{"formula": "MgV3O8", "sg": "#14", "xc": "Boltzmann equation in r2SCAN+U", "κ_C/(κ_P + κ_C) at T = 300 K (r2SCAN+U phonon BTE) [%]": 32.98, "mean relative phonon linewidth at 300 K (BTE, r2SCAN+U) [%]": 3.53}
{"formula": "Er3InN", "sg": "Pm-3m", "xc": "r2SCAN", "E_f [eV per atom]": -1.21}
{"formula": "NiZnGa", "sg": "#131", "xc": "anisotropic Eliashberg theory in r2SCAN", "anisotropic Eliashberg T_c (r2SCAN) [K]": 0.0}
{"formula": "thallium gallium telluride", "sg": "#140", "xc": "ensemble Monte Carlo (on r2SCAN's valleys corrected by HSE06)", "remark": "with couplings borrowed from higher states", "electron drift velocity reduction from E_peak to 2E_peak [%]": 13, "peak electron drift velocity [10⁷ cm/s]": 0.37, "field required for 90% of maximum electron velocity [kV/cm]": 59, "μ_e along the field (Monte Carlo) [cm² V⁻¹ s⁻¹]": 67, "ensemble-averaged electron energy at a field strength of 20 kV/cm [eV]": 0.044, "average electron transit velocity for the first 50 nm traveled in a 20 kV/cm field [10⁷ cm/s]": 0.13}
{"formula": "thortveitite-type indium disilicate", "xc": "PBE0", "volume [A^3/atom]": 12.0, "lab value": "volume 11.89 Å³/atom (300 K, diffraction)"}
{"formula": "Ba3SbBO3", "sg": "#194", "xc": "r2SCAN+rVV10", "volume [A^3/atom]": 24.4}
{"formula": "HgBeTe2", "sg": "#122", "case": "temperature: 300, mass of: Hg, mass: 112.4", "xc": "Boltzmann equation in r2SCAN+rVV10, with Hg's mass set to 112.4", "directionally averaged κ_L at 300 K from the r2SCAN phonon BTE with one element's mass altered [W/(m K)]": 2.46, "maximum directional κ_L at 300 K from the r2SCAN phonon Boltzmann transport equation with one element's mass modified [W/(m K)]": 2.60, "minimum over directions of the lattice thermal conductivity κ_l at 300 K from r2SCAN Boltzmann transport with mass substitution on one element [W/(m K)]": 2.20, "r2SCAN-BTE phonon thermal conductivity anisotropy factor (highest/lowest direction) at 300 K after changing the atomic mass of one element": 1.18, "isotopically pure average lattice thermal conductivity at 300 K (r2SCAN, BTE, one element's mass changed) [W/(m K)]": 2.48, "average frequency-normalised phonon broadening at 300 K from Boltzmann transport in r2SCAN with a modified mass for one element [%]": 1.99}
{"formula": "spinel Y2MgTe4", "xc": "DD-RSH-CAM with spin-orbit coupling", "theoretical E_g^dir − E_g (DD-RSH-CAM) [eV]": 0.00}
{"formula": "LaGdO2", "sg": "R-3m", "case": "temperature: 300, mass of: O, mass: 48.0", "xc": "Boltzmann equation in the hybrid HSE06, with O's mass set to 48", "remark": "without scattering by electrons or spins, k-mesh untested; metallic, and in good metals electrons carry most of the heat; the lattice part leaves out scattering by electrons, so may be too high", "lattice thermal conductivity along the b axis at 300 K from the Boltzmann transport equation in HSE06 with the atomic mass of one element changed [W/(m K)]": 13.80, "κ_ph parallel to c at 300 K from the Peierls–Boltzmann equation at the HSE06 level, with one element assigned a different mass [W/(m K)]": 8.58}
{"formula": "Ca3ZnTe4", "sg": "#215", "case": "(100) face", "xc": "r2SCAN+rVV10", "γ_surf [J m⁻²]": 0.43}
{"formula": "zinc-blende boron phosphide", "sg": "#216", "xc": "Boltzmann equation in r2SCAN", "Wigner coherence term as a fraction of the total lattice thermal conductivity at 300 K (r2SCAN, Boltzmann transport) [%]": 0.11, "max-to-min anisotropy ratio of the phonon thermal conductivity at 300 K from r²SCAN BTE calculations": 1.00, "lattice thermal conductivity along the least conductive direction at 300 K (BTE, r2SCAN) [W/(m K)]": 470.26, "⟨Γ/ω⟩ (phonon BTE, r2SCAN, 300 K) [%]": 0.15, "average κ_L (r2SCAN, 300 K) [W/(m K)]": 470.26, "lab value": "thermal conductivity 4.6 W/(cm K) (zincblende)"}
{"formula": "gamma-tellurium dioxide", "xc": "DD-r2SCANH with spin-orbit coupling", "offset of the lowest direct gap above the band gap computed with DD-r²SCANH [eV]": 0.22}
{"formula": "Ca2UO5", "sg": "C2/c", "xc": "r2SCAN", "rigidity modulus [GPa]": 35, "Young modulus [GPa]": 94}
{"formula": "Al2AsP", "sg": "#160", "xc": "phonons at Γ and the response to a field (r2SCAN)", "ε_s (AMSET input)": 9.9, "polar phonon effective energy ħω_eff [meV]": 55}
{"formula": "KNb7O9", "sg": "#123", "xc": "r2SCAN", "r2SCAN electron-phonon resistivity at 300 K in the lowest-resistivity direction, including any SOC correction [uOhm cm]": 36.98}
{"formula": "RuPt3", "sg": "#123", "xc": "r2SCAN", "net magnetization [μB per atom]": 0.00}
{"formula": "perovskite calcium zirconium sulfide", "sg": "#62", "xc": "TASK", "theoretical energy band gap [eV]": 1.96}
{"formula": "CuMg2GaSe4", "sg": "#121", "xc": "HSE06", "theoretical minimum direct energy gap [eV]": 2.22}
{"formula": "tetragonal arsenic(V) oxide", "xc": "r2SCAN+rVV10", "volume [A^3/atom]": 12.1, "lab value": "As2O5 (P212121): volume 12.07 Å³/atom (diffraction)"}
{"formula": "Si2BP", "sg": "I-42d", "case": "(100) surface", "xc": "r2SCAN", "γ_surf [J m⁻²]": 1.73}
{"formula": "YPd2Ga", "sg": "#62", "xc": "r2SCAN", "crystal density [g/cc]": 8.46, "E_hull (compound itself excluded from the hull) [meV atom⁻¹]": -14, "cohesive energy E_c [eV per atom]": 4.71, "DOS(E_F) [per eV per atom]": 0.57}
{"formula": "calcium-ferrite-type CaGa2O4", "sg": "#62", "xc": "HSEsol", "E_f [eV per atom]": -2.40}
{"formula": "TiNiZn3", "sg": "#129", "xc": "r2SCAN", "crystal density [g/cc]": 7.44, "E_hull (compound itself excluded from the hull) [meV atom⁻¹]": 67, "cohesive energy E_c [eV per atom]": 2.97, "DOS(E_F) [per eV per atom]": 0.48}
{"formula": "MgHgZn2S4", "sg": "I-4", "xc": "r2SCANh", "static dielectric constant ε_0": 9.6}
{"formula": "Ta5Ge3B", "sg": "#193", "xc": "r2SCAN", "net magnetization [μB per atom]": 0.00}
{"formula": "Cd3BeS4", "sg": "#31", "xc": "HSE06", "theoretical minimum direct energy gap [eV]": 2.75, "crystal density [g/cc]": 4.46, "E_hull (compound itself excluded from the hull) [meV atom⁻¹]": 29}
{"formula": "Zn2PI", "sg": "I-42d", "xc": "r2SCAN, from the elastic constants", "longitudinal elastic wave velocity of the polycrystalline aggregate [km/s]": 3.92, "S-wave velocity V_S of the polycrystalline aggregate [km/s]": 2.11, "Debye temperature θ_D calculated from elastic constants [K]": 236}
{"formula": "MgHg2Se3", "sg": "Imm2", "case": "(100) surface", "xc": "r2SCAN+rVV10", "γ_surf [J m⁻²]": 0.41}
{"formula": "Mg14SnBi", "sg": "#187", "xc": "r2SCAN", "E_f [eV per atom]": -0.04}
{"formula": "BaCdF4", "sg": "#141", "xc": "r2SCAN+rVV10", "electron DOS mass [m0]": 0.52, "DOS effective mass m_d* for holes [m0]": 11.31, "smallest splitting between the lowest and next conduction bands near the conduction band minimum [eV]": 2.83, "electron effective mass in the lightest direction [m0]": 0.51, "heaviest principal electron mass [m0]": 0.54, "abs(E_c↑ − E_c↓) [eV]": 0.00}
{"formula": "ZrMn2", "sg": "#194", "xc": "r2SCAN", "volume [A^3/atom]": 16.6}
{"formula": "beta-NaFeO2-type LGSe", "case": "temperature: 300", "xc": "Boltzmann equation in PBEsol", "average lattice thermal conductivity at 300 K from the Boltzmann transport equation (PBEsol) [W/(m K)]": 5.19, "smallest principal value of the PBEsol BTE lattice thermal conductivity tensor at 300 K [W/(m K)]": 4.94, "PBEsol-BTE phonon thermal conductivity anisotropy factor (maximum/minimum) at T = 300 K": 1.15, "mean relative phonon linewidth at 300 K (BTE, PBEsol) [%]": 1.27, "fraction of lattice thermal conductivity due to wave-like tunneling at 300 K from the Boltzmann transport equation with PBEsol [%]": 1.94}